Simulation summary

* CuAu-ordered AsGa₂P (#115), -1.5% (001) biaxial strain: GGA-PBEsol direction-averaged hole mass m_h (harmonic mean) 0.148 m_0, strain energy E_s 4.149 meV per atom, avg. in-plane stress (+ = tension) -2.024 GPa
* SeZn, -1.2% [110] uniaxial strain: GLLB-SC computed direct band gap 2.310 eV [experiment: unstrained SeZn (sphalerite, F-43m): band gap 2.58 eV (at Γ)]
* CaCu5-type LaCo5 (P6/mmm): r²SCAN V/N 14.6 Å³/atom [experiment: volume 14.96 Å³/atom (diffraction)]
* O₄SiSn (#44), at a pressure of 7.5 GPa: LDA (remark: doubtful) direction-averaged hole mass m_h (harmonic mean) 3.274 m_0
* AlBN2 (P3m1), +1% biaxial strain in the (0001) plane: GGA-PBEsol (0001) out-of-plane strain -0.363 %
* CrLi₃O₈P₂ (#12): PBE+U cell parameter a 8.207 Å, b 5.410 Å, c-axis lattice parameter 6.218 Å, β (conventional cell) 90.50 deg
* Cd₃MgS₄ (#38): GGA-PBE cell parameter a 4.148 Å, b 8.287 Å, c-axis lattice parameter 11.70 Å, density 4.043 g/cm^3, mean nearest-neighbour distance 2.515 Å, shortest Mg–neighbor distance in the first coordination shell 2.478 Å
* LaOs₄Sb₁₂ (#204), at a pressure of 8 GPa: GGA-PBE (remark: doubtful) DOS within ~0.4 eV of E_F 0.311 states/eV per atom
* La3Si2 (P4/mbm), -1.6% biaxial strain in the (001) plane: r²SCAN computed E_g 0.00 eV
* Cu2ZnSnO4 (P-3m1), -0.5% biaxial strain in the (0001) plane: GGA-PBEsol V/N 12.9 Å³/atom
* FeNi2Ge (P4/mmm), +2% biaxial strain in the (001) plane, other dimensions held: GGA-PBE (remark: not the ground state) net magnetic moment μ 0.63 μ_B/atom
* SnGe7Si2 (R3m), +1% biaxial strain in the (0001) plane: PET-MAD-S 1.6 (machine-learned potential) V/N 23.8 Å³/atom
* CaO₆Ru₂Sr (#44): GGA-PBEsol density 6.084 g/cm^3, mean nearest-neighbour distance 2.052 Å, cell parameter a 5.459 Å, b 7.695 Å, c-axis lattice parameter 5.533 Å, average distance from the Ca site to its 12 nearest neighbors 2.750 Å
* CuAu-I ordered InGaAs2 (P-4m2), -0.75% biaxial strain in the (001) plane: PET-MAD-S 1.6 (machine-learned potential) strain energy E_s 0.761 meV per atom, avg. in-plane stress (+ = tension) -0.642 GPa
* full-Heusler Co₂CrGa: r²SCAN incompressibility 215 GPa
* Ag₂O₃Te (#12), -3% [100] uniaxial strain: GGA-PBE (remark: doubtful: it relaxed to a cell whose proportions differ from the given one's by over 8%) computed direct band gap 0.964 eV
* AlGaN₂ (#26), -1% [010] uniaxial strain: HSE06 computed E_g 4.43 eV
* GaInS₂, sheet, using the InGaSe₂ cell parameters: GGA-PBEsol (remark: doubtful) ionization energy 6.21 eV
* As₃Ga₄In₄P₅ (#8), 58% unlike-species pairs, Cm ordering: GGA-PBE density 4.710 g/cm^3, mean nearest-neighbour distance 2.472 Å, cell parameter a 14.29 Å, b 8.226 Å, c-axis lattice parameter 7.142 Å, β (conventional cell) 110.1 deg
* Cs₂F₆InRb (#225), under uniaxial strain of -4.5% in the [111] direction, other dimensions fixed: PET-OMat-S (machine-learned potential) strain energy E_s 6.086 meV per atom, uniaxial normal stress (compression negative) -2.055 GPa
* C₅PbSi₄ (#160), using the GeSi₄C₅ cell parameters: GGA-PBE mean nearest-neighbour distance 1.854 Å, average distance from the Pb site to its 4 nearest neighbors 2.112 Å
* Se₄TaW (#187), -1.5% [112̄0] uniaxial strain: PBE+D3(BJ) cell parameter a 3.358 Å, c-axis lattice parameter 12.57 Å, density 9.295 g/cm^3, mean nearest-neighbour distance 2.557 Å, shortest Ta–neighbor distance in the first coordination shell 2.574 Å, longest Ta bond length in the first coordination shell 2.584 Å [experiment: unstrained W0.50Ta0.50Se2 (alloy, CdCl2 type, R-3m): density 8.999 g/cm³ (powder, X-ray density)]
* BaCFeO₂ (#123): SevenNet-0 (machine-learned potential) wavenumber of the lowest-lying optical phonon at the Brillouin zone centre (negative if imaginary) -253.3 cm-1
* rhombohedral BaO₃Ti, +1.6% (101̄0) biaxial strain: CHGNet 0.3.0+D3(BJ) (machine-learned potential) (remark: without LO-TO splitting) highest phonon wavenumber at q = 0 (without LO–TO splitting) 546 cm-1 [experiment: unstrained BaO3Ti (R3m): highest zone-centre phonon 522 cm⁻¹ (single crystal, Raman scattering)]